First-principles data

crystal	space group	measured	functional	result
InBr3	R-3c	InBr3 (C2/m): volume = 30.33 Å³/atom (diffraction)	PET-OMat-S (machine-learned potential)	mean atomic volume 31 Å3/atom
Ag3 Sn1	Pm-3m	-	PET-OMAD-S (machine-learned potential)	longitudinal wave speed c<sub>L</sub> in a polycrystal 3.720 km/s; shear sound speed (polycrystalline) 1.508 km/s; θ<sub>D</sub>^el 193.4 K